In₃GaSe₂S₂ (R3m, No. 160)
functional: PET-OMat-S+D3(BJ) (machine-learned potential)
volume: 26.5 Å³/atom

Hf3V2N5 (Immm)
functional: DFT-PBEsol
remark: doubtful
spin polarisation near the Fermi level: 8.84 %
largest spin moment on one atom: 0.229 μB

GaAl₃N₄ (Cm, No. 8)
functional: DFT-r2SCAN
mean electron mass: 0.28 m_e

half-Heusler ScNiBi (F-43m, No. 216), (001)-plane biaxial strain: -2.4%, cell clamped out of plane
functional: SevenNet-0 (machine-learned potential)
lowest optical phonon at the zone centre (negative if imaginary): 144.7 cm⁻¹

IrO2 (P42/mnm), +0.5% biaxial strain in the (110) plane
functional: DFT-PBE
volume: 11.0 Å³/atom
lab value: unstrained IrO2 (P42/mnm): volume = 10.68 Å³/atom (diffraction)

W₇Cr (C2/m, No. 12)
functional: RPBE
volume: 15.7 Å³/atom

WMoSe₄ (Pmmn, No. 59), under uniaxial strain of -4.5% in the [001] direction
functional: PBE+D3(BJ)
energy relative to the unstrained cell: 25.26 meV/atom
uniaxial stress, positive in tension: -9.343 GPa

Ba₂ZrTiO₆ (Fm-3m, No. 225), (001)-plane biaxial strain: +0.5%
functional: PET-OMat-S (machine-learned potential)
volume: 14.2 Å³/atom